Computed values

Q: What does PBE give for a two-dimensional structure of GeSe?
A: The EA is 3.38 eV.

Q: What does HSE06@PBE give for a (001) slab of LuTaO4 in P2/c, No. 13 (7.9 Å film)?
A: The EA is 2.63 eV.

Experimentally, AlN (P63mc) has an electron affinity of 1.9 eV.
Task: estimate the PBEsol result for a (11-20) slab of AlN (9.4 Å film).
Answer: EA 2.99 eV

Q: What does PBEsol give for a (11-20) slab of GaAlNP in P3m1, No. 156 (7.0 Å film)?
A: The EA is 4.28 eV.

Task: estimate the PBEsol result for a (11-20) slab of ferroelectric LiTaO3 (5.1 Å film).
Answer: EA 2.48 eV

In the lab, TiO2 (rutile, P42/mnm) shows an electron affinity of 4 eV (single crystal, derived from Au barrier height, assuming effective mass 9 m0, Au Schottky barrier).
Task: estimate the PBEsol result for a (001) slab of baddeleyite-type TiO2 in P21/c, No. 14 (4.9 Å film).
Answer: EA 4.65 eV

Q: What does PBE+D3(BJ) give for a two-dimensional structure of Bi4Sb2Te9 in C2/m, No. 12 (2 layers)?
A: The EA is 4.37 eV.

As measured, SnO (P4/nmm) has an electron affinity of 3.8 eV (printed film about 4 nm thick, UPS).
Q: What does LDA give for a two-dimensional structure of alpha-SnO (1 layer)?
A: The EA is 2.49 eV.

Q: What does PBE give for a two-dimensional structure of BiSb3Se2S4?
A: The EA is 5.10 eV.

Q: What does PBEsol give for a (101) slab of TlGaTe2 in I4/mcm, No. 140 (5.3 Å film)?
A: The EA is 4.18 eV.

Task: estimate the PBE0@PBE result for a two-dimensional structure of rhombohedral WS2 (2 layers) (remark: doubtful).
Answer: EA 3.23 eV

Experiment gives GeS (Pnma) an electron affinity of 4.11 eV (photoemission ionisation energy minus band gap).
Q: What does LDA give for a two-dimensional structure of orthorhombic GeS in Pnma, No. 62 (2 layers)?
A: The EA is 3.76 eV.

Q: What does BLYP give for a neutral W-on-Mo antisite defect in a sheet of ordered W0.5Mo0.5S2 (36-atom cell)?
A: The EA is 3.89 eV.

Q: What does r²SCAN give for a sheet of Pt3SSe5 (remark: doubtful)?
A: The EA is 4.21 eV.

When GaSb (F-43m) is measured, the electron affinity is 4.06 eV (approximate value).
Q: What does PBE+D3(BJ) give for the (10-10) surface of wurtzite GaSb in P63mc (11.2 Å film)?
A: The EA is 4.01 eV.

Q: What does r2SCAN+D3(BJ) give for a two-dimensional structure of BiTeI in P63mc, No. 186 (1 layer) (remark: doubtful)?
A: The EA is 3.94 eV.

Task: estimate the rSCAN result for a two-dimensional structure of ordered GeAs0.5P0.5 (remark: doubtful).
Answer: EA 3.88 eV

Q: What does MS2 give for a (001) slab of Ga2Al2GeO8 in C2/m, No. 12 (7.6 Å film)?
A: The EA is 5.27 eV.

Task: estimate the PBE result for a (010) slab of BaSrF2I2 in P21/m, No. 11 (4.6 Å film).
Answer: EA 1.85 eV

In the lab, the (110) surface of InSb (F-43m) shows an electron affinity of 4.59 eV (single crystal, (110) face, photoelectric threshold minus gap).
Q: What does PW91 give for a (110) slab of InSb (18.8 Å film)?
A: The EA is 4.11 eV.

In the lab, MgO (Fm-3m) shows an electron affinity of 1 eV.
Task: estimate the HSE06@PBE result for the (110) surface of MgO in Fm-3m (10.4 Å film).
Answer: EA 2.29 eV

Task: estimate the HSE03 result for a sheet of HfSSe in P-3m1 (2 layers).
Answer: EA 4.96 eV

Q: What does PBE give for a (11-20) slab of Li2SbNbO6 in R-3, No. 148 (5.2 Å film)?
A: The EA is 4.13 eV.

Experiment gives SnS2 (P-3m1) an electron affinity of 4.2 eV.
Q: What does TPSS give for a sheet of 4H-SnS2 in P63mc (2 layers)?
A: The EA is 5.24 eV.